Compound, Symmetry, System, Functional, Remark, V/N [A^3/atom], experiment
Te (tellurium), C2/m, -, optB88-vdW, -, 34, Te (P3121): volume = 33.99 Å³/atom (diffraction)
NaCuH2S2, Pccm, +0.5% equibiaxial strain in (010), r2SCAN, -, 16, -
SnTiS2Se2, P3m1, -0.5% equibiaxial strain in (0001), rVV10, -, 23, -
AlTaO4 (aluminium tantalate), P-4m2, -, SevenNet-l3i5+D3(BJ) (machine-learned potential), -, 10, AlTaO4 (C2/m): volume = 11.73 Å³/atom (diffraction)
CdZnPBr, Cm, -, PBE, -, 25, -
ordered Sn0.375Ge0.625, P3m1, -, GFN1-xTB (tight binding), -, 27, -
B2AsSb, P3m1, -1.6% equibiaxial strain in (0001), PBE, -, 16, -
AlN (aluminum nitride), Fm-3m, uniaxial [111] strain of +1%, PBEsol, -, 8, unstrained AlN (P63mc): volume = 10.43 Å³/atom (diffraction)
ordered Cd0.5Zn0.5O, Pmc21, +0.75% equibiaxial strain in (010), PBEsol, -, 14, -
Mn2SbP4, Pnma, -, PBE, -, 15, -
Ti4C3N, Pm-3m, uniaxial [001] strain of +1.5%, PBEsol, -, 10, -
ordered In0.75Ga0.25P, Cm, -, PBE, -, 25, -
Ga2NP, R3m, -, LDA, -, 15, -
ZrGe3O8, C222, -, rigid-ion Morse (force field), -, 11, -
ordered Rb0.5K0.5AsF6, P-1, -0.8% equibiaxial strain in (001), MACE-MPA-0 (machine-learned potential), -, 16, -
PtCuAl3, P3m1, +1% equibiaxial strain in (0001), r2SCAN, -, 16, -
TiTaAl2, P3m1, +2.4% biaxial strain in the (0001) plane, EAM (force field), doubtful: it relaxed to a cell whose proportions differ from the given one's by over 8%, 18, -
Ca2ZrNbO6, I4/m, -, SevenNet-l3i5 (machine-learned potential), -, 13, -
TiSnSe4, P2/m, -, r2SCAN+D3(BJ), -, 24, -
Ca3H2I4, I4/mmm, under an applied pressure of 3 GPa, r2SCAN, -, 34, -
In2Al3NP4, R3m, at 2 GPa, PBEsol, -, 20, -
PbGeO2S2, Cmmm, -, PBE, -, 18, -
zinc-blende ZnS, F-43m, -, CHGNet 0.3.0 (machine-learned potential), -, 20, volume = 20.51 Å³/atom (diffraction)
CrMnPt2Cd2, R3m, -, PET-OMat-S (machine-learned potential), not the ground state, 21, -
Sc3GaAs4, P3m1, -, MACE-MPA-0 (machine-learned potential), doubtful, 26, -
LuAlO3 (LuAP), R3c, -0.8% equibiaxial strain in (0001), PET-MAD-S 1.6 (machine-learned potential), -, 10, -
Zr3HfO8, Pmm2, +1.5% uniaxial strain along [100], SevenNet-l3i5 (machine-learned potential), -, 12, -
body-centered cubic tin, -, -, PBE, -, 28, "Sn (I41/amd): volume = 27.06 Å³/atom (298 K, diffraction)"
BiSbS2, P3m1, -, PBEsol+D3(BJ), -, 24, -
ordered CuIn0.25Ga0.75O2, P-3m1, -, PBEsol, -, 12, -
Ge3Zr2TiO9, Amm2, -, SevenNet-0 (machine-learned potential), -, 14, -
WC-type niobium mononitride, -, -, SCAN, -, 11, volume = 10.44 Å³/atom (diffraction)